Computed values

[PET-OMat-S (machine-learned potential)] Li₂CrF₆ (P4₂/mnm): volume = 10.8 Å^3/atom [expt.: Li2CrF6 (P21/c): volume 10.38 Å³/atom (diffraction)]
[PBE] Cu2GaAlSe4 (I-4), -0.5% uniaxial strain along [001]: volume = 22.5 Å^3/atom
[PBE] cubic CaVO3 (Pm-3m), at 12 GPa: volume = 10.4 Å^3/atom
[PET-OMat-S (machine-learned potential)] GeSc₂Se₂Te₂ (I4̄m2), -1.6% (001) biaxial strain: volume = 26.2 Å^3/atom
[PBEsol] LaNi₂P₂ (I4/mmm): volume = 14.9 Å^3/atom [expt.: volume 15.47 Å³/atom (diffraction)]
[PET-OMAD-S (machine-learned potential)] BaSrHf₂O₆ (P4/mmm), -0.5% (001) biaxial strain: volume = 13.9 Å^3/atom
[PET-OMAD-S (machine-learned potential)] Ta₂NbRu₃ (P4/mmm), -2% (001) biaxial strain: volume = 15.3 Å^3/atom
[PET-OMat-S (machine-learned potential)] WRuO₄ (P4̄2₁m), +1% (001) biaxial strain: volume = 11.4 Å^3/atom